First-principles data

Formula, Space group, Theory, Remark, Formation energy [eV/atom], experiment
hexagonal vanadium disilicide, -, r²SCAN, doubtful: it includes the strain energy of another functional's geometry, -0.45, "formation enthalpy = -112 kJ/mol (give or take 0.021, by high-temperature calorimetry)"
β-MgPd3, Pm-3m, r²SCAN, -, -0.47, -
ordered K₁.₂₅Na₀.₇₅O, "P4̄3m, #215", PBEsol, -, -1.08, -
Ti₃W₃Al₂, "R32, #155", PBE, -, -0.14, -
Heusler LuPd₂In, -, PET-OMAD-S (machine-learned potential), -, -0.81, -
NaMgGe, P4/nmm, PBE, -, -0.13, -
HfSnC₂, "P4̄m2, #115", PBEsol, -, 0.32, -
SrPt2, Fd-3m, r²SCAN, -, -0.95, -
half-Heusler titanium cobalt antimonide, "F4̄3m, #216", LDA, -, -0.79, -
Hf2CP, R3m, r²SCAN, -, -0.63, -
Heusler TaRu2Ga, Fm-3m, PBEsol, -, -0.56, -
NiCuAl₂, "P6̄m2, #187", LDA, -, -0.33, -
Li3Al2, R-3m, PET-OMAD-S (machine-learned potential), -, -0.18, -
IrAu, P-6m2, PET-OMat-S (machine-learned potential), -, 0.41, -
TiHfCAs, "P3m1, #156", PBEsol, -, -0.79, -
C49-titanium disilicide, -, PET-OMAD-S (machine-learned potential), -, -0.67, "TiSi2 (orthorhombic, Fddd): formation enthalpy = -42.9 kcal/mol, or -0.62 eV/atom"